Simulation summary

| crystal | case | theory | remark | cell volume per atom [Å³ per atom] | experimental value |
|---|---|---|---|---|---|
| tetragonal O₂Zr | uniaxial strain ε = -2.4% along [001] | rigid-ion Morse (force field) | doubtful: this method may have relaxed the cell to another structure than the given one | 10.8 | unstrained O2Zr (P42/nmc): volume 11.16 Å³/atom (diffraction) |